formula; symmetry; case; theory; remark; atomic volume [Å³/atom]; lab value
NbP; I41md, no. 109; -; PET-MAD-S 1.6+D3(BJ) (machine-learned potential); -; 16; -
NbNaOH3; P-1, no. 2; -; GGA-PBE; -; 12; -
VCr5Co4; P4/mmm; -; GGA-PBEsol; -; 11; -
NbHfSr2O6; P4/mmm, no. 123; [110] axis strained uniaxially by +1.5%; GGA-PBE; -; 14; -
MoZrN2; P-6m2, no. 187; -; PET-OMat-S (machine-learned potential); -; 11; -
Sc2InGaO6; Cm; Cm order with 57% unlike pairs; GGA-PBE; -; 13; -
HfGeSi2O8; C2, no. 5; -; GGA-PBEsol; doubtful; 17; -
SnHfO4; Cmmm, no. 65; -; PET-OMAD-S (machine-learned potential); -; 12; -
MoV2NbS6; R3, no. 146; (0001)-plane biaxial strain: +0.5%; MACE-MPA-0 (machine-learned potential); -; 17; -
Pd5NiTe6; P-3m1; -; GGA-PBE; -; 21; -
defect stannite Ga2ZnS4; -; -; GGA-PBE; -; 22; -
ordered Mg0.5Zn0.5O; R-3m, no. 166; -; PBE+D3(BJ); -; 10; -
NaTa3O8; Pmmn; -1.2% uniaxial strain along [010]; SevenNet-0+D3(BJ) (machine-learned potential); -; 14; unstrained NaTa3O8 (Ibam): volume 11.05 Å³/atom (diffraction)
ScLaO3; P3m1, no. 156; -; GGA-PBE; -; 14; ScLaO3 (Pnma): volume 13.31 Å³/atom (diffraction)
bayerite H3AlO3; P21/c; -2% biaxial strain in the (100) plane; PBE+D3(BJ); -; 7; -
Li9P2N; R-3m; -; GGA-PBEsol; -; 16; -